At the HSE06 level, a neutral Ta-on-Ni antisite in Ta2V3Ni (space group R-3m) (24-atom cell) shows a density of states within about 0.4 eV of the Fermi energy of 0.676 states/eV per atom.

At the r2SCAN level, ordered CdSiSb0.5P0.5As (space group C2, no. 5) shows an average volume per atom of 24.7 Å^3/atom.

Measurements on SbTi (P63/mmc) find a volume of 22.91 Å³/atom (diffraction). At the r2SCAN level, SbTi (space group P2_13, no. 198) shows an average volume per atom of 19.6 Å^3/atom.

According to r2SCAN, an indium substitutional on aluminum (In_Al) in AlBaCaCu (space group R3m, no. 160) (1 in every 7 substituted) has a density of states within about 0.4 eV of the Fermi energy of 0.853 states/eV per atom.

At the HSE06 level, Zr substituting for Sc (site 3 of 3) in Sc3In3Al2N8 (space group C2) (1 in 6) shows a calculated largest energy gap near the Fermi level of 2.959 eV and a calculated energy gap between occupied and unoccupied states of 0.000 eV.

At the HSE12s+SOC level, an ultrathin sheet of Hf2S4Te2Zr (space group C2/m, no. 12) (1-layer) shows an IP of 5.35 eV.

According to r2SCAN, the (100) surface of NaAgIn2Te4 (space group I-42m) (6.4 Å film) has a surface formation energy of 0.51 J/m2.

At the PBEsol level, ordered ZnS0.25Te0.75 (space group P-43m, no. 215) shows an average volume per atom of 25.6 Å^3/atom.

At the r2SCAN+SOC level, the NaPoSe2 (001) surface (space group I4_1/amd, no. 141) (film thickness 11.9 Å) (remark: doubtful: it includes the strain energy of another functional's geometry) shows a surface formation energy of 0.31 J/m2.

At the PBEsol level, the (100) surface of LaZnPO (space group P4/nmm) (10.0 Å film) shows an IP of 3.91 eV.

According to PBEsol, the Be2CaN2 (100) surface (space group I4/mcm, no. 140) (film thickness 8.3 Å) has a CBM depth below vacuum of 3.05 eV.

According to r2SCAN, ordered Al0.25Ga0.75SbO4 (space group C2, no. 5) has an electron band mass of 0.26 m0.

At the r2SCAN+D3(BJ) level, TiSe5 (space group Cmcm) shows an a of 3.562 Å, a unit cell dimension b of 13.42 Å and a unit-cell parameter c of 12.14 Å.

At the HSE06 level, a ruthenium substitutional on iridium (Ru_Ir) in BiGaIr2Nb2 (space group Fdd2, no. 43) (1 in every 8 substituted) shows a calculated largest energy gap near the Fermi level of 0.914 eV and a calculated energy gap between occupied and unoccupied states of 0.000 eV.

At the r2SCAN level, a niobium substitutional on cobalt (Nb_Co) in CsCl-type CoSi (space group Pm-3m, no. 221) (x_Nb = 25%) (remark: doubtful) shows a total magnetization of the cell of 1.018 μ_B and a largest local spin magnetic moment μ_spin of 0.528 μ_B.

At the MACE-MPA-0 (machine-learned potential) level, the (110) surface of NiAl4 (space group I4/mmm) (7.8 Å film) shows a surface formation energy of 1.14 J/m2.

According to r2SCAN, the CuHf4Zn (101) surface (space group P4/mcc, no. 124) (film thickness 3.9 Å) has a density of states within about 0.2 eV of the Fermi energy of 1.242 states/eV per atom.

According to PBEsol, the BBrCl4Sc4 (010) surface (space group C2/m, no. 12) (film thickness 7.1 Å) has a density of states within about 0.2 eV of the Fermi energy of 0.610 states/eV per atom.

According to MACE-MPA-0 (machine-learned potential), OsInO4 (space group P21/c) has a bulk modulus K of 170 GPa.

As measured, CMnO3 (R-3c) has a volume of 10.29 Å³/atom (295 K, diffraction). According to r2SCAN+rVV10, CMnO3 (space group P2/c, no. 13) (remark: not the ground state) has an average volume per atom of 10.5 Å^3/atom.

According to vdW-DF, InZr5 (space group Cmmm, no. 65) (remark: doubtful: it includes the strain energy of another functional's geometry) has an enthalpy of formation of -0.09 eV/atom.

According to vdW-DF2, CuFeCoSnGe (space group Pmma) has a density of states within about 0.4 eV of the Fermi energy of 0.832 states/eV per atom, a DOS spin polarization near EF of -15.02 % and a largest local spin magnetic moment μ_spin of 1.688 μ_B.

According to PBEsol, the GeNbRu (11-20) surface (space group P-6m2, no. 187) (film thickness 8.5 Å) has a work function φ of 4.48 eV.

At the r2SCAN level, the AuIn2Pd (110) surface (space group P4/mmm, no. 123) (film thickness 7.0 Å) shows a mean distance to the closest neighbouring atom of 2.846 Å, a film thickness (nucleus to nucleus) of 5.023 Å and a minimum atomic pair distance r_min of 2.741 Å.

At the HSE06 level, the F6PbZn (10-10) surface (space group R-3, no. 148) (film thickness 7.6 Å) shows a surface formation energy of 0.57 J/m2.

At the PBEsol level, a thallium substitutional on mercury (Tl_Hg) in wurtz-stannite Cu2HgSe4Si (1 in every 4 substituted) shows a calculated energy gap between occupied and unoccupied states of 0.000 eV.

According to PBEsol, the O6SbSr2Y (11-20) surface (space group R-3, no. 148) (film thickness 8.8 Å) has a CBM depth below vacuum of 3.39 eV.

At the SevenNet-0 (machine-learned potential) level, the Fe2V3 (110) surface (space group P4/mmm, no. 123) (film thickness 4.1 Å) shows a surface formation energy of 2.49 J/m2.

According to r2SCAN, Zr3Pd2Zn (space group P4mm) has an a of 3.296 Å and a unit-cell parameter c of 10.21 Å.

According to mBJ, a neutral vacant selenium site (Va_Se) (site 1 of 6) in Cd5Se6Zn (space group P3m1, no. 156) (36-atom supercell) has a calculated largest energy gap near the Fermi level of 2.038 eV and a calculated energy gap between occupied and unoccupied states of 2.038 eV.

According to r2SCAN, HfO6Pb2Ru (space group I4/m, no. 87) has an average volume per atom of 13.1 Å^3/atom.

At the PBEsol level, the GaPt2Si (001) surface (space group P2_1/m, no. 11) (film thickness 6.2 Å) shows a density of states within about 0.2 eV of the Fermi energy of 0.389 states/eV per atom.